When monoclinic Sn2NiCu3Ag2 (space group Pm) (+1.5% equibiaxial strain in (100)) is calculated with DFT-PBE (remark: doubtful), the energy relative to the unstrained structure is 2.511 meV/atom.
We ran HSE06+D3(BJ)-ATM on 2H-CuScO2 (space group P63/mmc) and found that its theoretical electronic band gap is 3.8 eV. Experimentally, CuScO2 (3-layer polytype, R-3m) has an optical gap of 3.88 eV (powder, UV-vis absorption spectra).
We ran DFT-PBEsol on In2Al3As4Sb (space group R3m) (+1.6% uniaxial strain along [11-20]) and found that its mean transverse normal strain is -0.431 %.
When Pt3Sb2Se2 (space group I213) is calculated with RPBE, the N(E) within ~0.4 eV of EF is 0.301 states/eV per atom.
When NbWMoS6 (space group Cm) is calculated with r2SCAN+D3(BJ), the shortest Mo–X distance (X in the first shell) is 2.400 Å and the first-shell Mo bond distance (max.) is 2.414 Å.
We ran PBEsol+D3(BJ) on cubic SnAuLi2 (space group F-43m) and found that its N(E) within ~0.2 eV of EF is 0.253 states/eV per atom and its mean Fermi velocity ⟨vF⟩ is 10.54 10⁵ m/s.
We ran rVV10 on monoclinic Mo3Nb2Hf3N8 (space group Pm) (under uniaxial strain of -1.5% in the [100] direction) and found that its N(E) within ~0.4 eV of EF is 0.374 states/eV per atom.
We ran DFT-PBEsol on post-perovskite MgGeO3 (space group Cmcm) and found that its theoretical smallest direct gap is 2.794 eV. Measurements on MgGeO3 (Pbca) find an optical gap of 5.68 eV (polycrystal, 295 K, diffuse reflectance).
When cubic Ni3N4 (space group Fd-3m) is calculated with DFT (r2SCAN), the N(E) within ~0.4 eV of EF is 0.548 states/eV per atom.
We ran rev-vdW-DF2 on monoclinic HfSSe (space group C2/m) (strained +1.2% in shear between [010] and [100]) (remark: doubtful) and found that its me* is 0.45 m_0.
We ran r2SCAN+D3(BJ) on TaTi3Si4 (space group Pmmm) and found that its ΔEf is -0.5 eV per atom.
When rhombohedral CsICl2 (space group R-3m) is calculated with DFT (r2SCAN), the theoretical smallest direct gap is 2.807 eV.